DFT results

Fe2TeO6 in P42/mnm / rSCAN / largest atomic spin magnetic moment: 4.169 μ_B [expt.: ordered moment = 4.19 μB (for Fe, 4.2 K)]
cubic Mg₃Dy in Fm3̄m / DFT-PBEsol (remark: not the ground state) / largest atomic spin magnetic moment: 4.593 μ_B
Pb2RuTaO6 in P4/mmm / HSE12s / largest atomic spin magnetic moment: 0.815 μ_B
trigonal NaAgBaMnV₂O₈ in P3m1 / rMS-RPBEl / largest atomic spin magnetic moment: 4.388 μ_B
triclinic C₁₀H₆Br₂CuI₄N₂ in P1̄ / r2SCAN+D3(BJ) / largest atomic spin magnetic moment: 0.537 μ_B
CuCl2, sheet, +1.2% uniaxial strain in its plane, at right angles to a shortest lattice vector / r2SCAN+D4 / largest atomic spin magnetic moment: 0.550 μ_B
rhombohedral Pb₂CoTeO₆ in R3̄ / HSE12s (remark: doubtful: the run may have ended in a false, metastable or unconverged electronic or spin state) / largest atomic spin magnetic moment: 2.786 μ_B [expt.: Pb2CoTeO6 (monoclinic ordered double perovskite, P21/c): ordered moment = 2.43 μB (for Co, 5 K, neutron powder diffraction)]
CuCrO2 in P63/mmc, spins up-down-up-down / LDA+U / largest atomic spin magnetic moment: 2.502 μ_B / E − E(FM start): -0.130 meV per Cr atom [expt.: CuCrO2 (R-3m): ordered moment = 2.8 μB (for Cr, give or take 0.2, the largest moment of an elliptical helix, at 5 K, by neutron diffraction, on a single crystal)]